First-principles data

hexagonal YRu₃AlSn (No. 187), Ga_Al, 1 out of 6 / r²SCAN / length of lattice vector a: 5.582 Å / c-axis length: 4.034 Å / doped-site bond distance d_avg, averaged over the 6 nearest neighbours: 2.539 Å / change in average atomic volume: -0.002 %
rhombohedral BaPd₂Bi₃ (No. 166) / LDA / average DOS within approximately ±0.4 eV of the Fermi level: 0.405 states/eV per atom
orthorhombic Sn₇Ge₂Si₅ (No. 44), As_Sn (site 6 of 7), 1 out of 14 / r²SCAN / length of lattice vector a: 4.236 Å / b lattice parameter: 4.257 Å / c-axis length: 42.08 Å / doped-site bond distance d_avg, averaged over the 4 nearest neighbours: 2.586 Å / change in average atomic volume: -1.262 %
ZrTiAs2 (P63mc), Mn substituting for Ti, 1 in 8 / r²SCAN / ΔE_sub: 1.5 eV
tetragonal VNi (No. 123), (110) face, film thickness 5.3 Å / MEAM (force field) / surface energy σ: 2.1 J/m^2
okayamalite (Ca₂B₂SiO₇), S_O (next to 2 B), 1 out of 28 / rev-vdW-DF2 / calculated widest gap in the density of states around E_F: 4.487 eV / calculated occupied-unoccupied gap: 4.487 eV
MnPdTe4 (C2/m), (010) surface, 6.0 Å film / HSE / magnetization M: 0.7 μB/atom
monoclinic FeNi₄Al (No. 12), (100) face, film thickness 15.2 Å / EAM (force field) / surface energy σ: 1.8 J/m^2
orthorhombic RbKAgP (No. 38) / r²SCAN / length of lattice vector a: 6.023 Å / b lattice parameter: 10.10 Å / c-axis length: 7.836 Å
rhombohedral Cs₄Na₄Tl₄Bi₃Sb (No. 160) / r²SCAN / m_h* (harmonic average over directions): 0.417 m₀ / ΔH_mix relative to CsNaTlBi (R3m) and CsNaTlSb (R3m): 0.265 meV atom⁻¹
A15 Nb₃In, Fe_Nb, 1 out of 24 / HISS / average DOS within approximately ±0.4 eV of the Fermi level: 0.724 states/eV per atom / spin polarization around the Fermi energy: -1.87 % / maximum site-projected spin moment: 3.473 μ_B
MoNiB2 (P21/m), (010) surface, 6.0 Å film / LDA (remark: doubtful: it includes the strain energy of another functional's geometry) / surface energy σ: 3.7 J/m^2
orthorhombic Ti₂Zn₅Sn (No. 55), Cd_Zn (site 3 of 3), 1 out of 20 / LDA / average DOS within approximately ±0.4 eV of the Fermi level: 0.436 states/eV per atom
SrCo2Ga5 (Immm), neutral Co-on-Ga antisite (8-fold site), 32-atom cell / LDA / average DOS within approximately ±0.4 eV of the Fermi level: 0.687 states/eV per atom / spin polarization around the Fermi energy: -9.32 % / total spin moment m_s of the cell: 1.859 μ_B / maximum site-projected spin moment: 1.092 μ_B
tetragonal YFe₂SiP (No. 107), Ni_Fe, 1 out of 10 / MGGAC / average DOS within approximately ±0.4 eV of the Fermi level: 0.491 states/eV per atom
hexagonal BaPd₂Ge (No. 194), Pd_Ge[0], 32-atom host supercell / r2SCAN+SOC / average DOS within approximately ±0.4 eV of the Fermi level: 0.505 states/eV per atom
rhombohedral indium sesquioxide (No. 148), (112̄0) face, film thickness 11.1 Å / HSE03 / calculated smallest direct gap: 2.166 eV [experiment: bulk In2O3 (cubic bixbyite, Ia-3): band gap 2.7 eV (single crystal, photoemission)]
tetragonal SrRhGa (No. 129), (101) face, film thickness 15.0 Å / r2SCAN+SOC / calculated band gap: 0.0 eV
orthorhombic HfTa₂C₂ (No. 71) / r²SCAN / atomic volume: 14 Å³ per atom
monoclinic Sc₃InAl₂N₆ (No. 10) / HSE / calculated widest gap in the density of states around E_F: 2.011 eV / calculated occupied-unoccupied gap: 2.011 eV
Ca2CdAsSb (Cmc21), (100) surface, 6.6 Å film / WC / conduction band minimum below the vacuum level: 3.5 eV
monoclinic NaLa₂TlTe₄ (No. 10), Cd_Tl, 1 out of 4 / HSE (remark: doubtful: a hybrid seldom loses a moment, so this one has probably kept a false state from its start) / calculated widest gap in the density of states around E_F: 1.160 eV / calculated occupied-unoccupied gap: 0.000 eV / total spin moment m_s of the cell: 0.000 μ_B / maximum site-projected spin moment: 0.000 μ_B
cubic Mg₂RuH₆ (No. 225), (111) face, film thickness 15.2 Å / PET-MAD-S 1.6 (machine-learned potential) / surface energy σ: 0.6 J/m^2
cubic Hf₆PtBi (No. 200), V_Bi[0], 32-atom supercell, referenced to the pure elements / revTPSS (remark: doubtful: it includes the strain energy of another functional's geometry) / energy of formation: 3.9 eV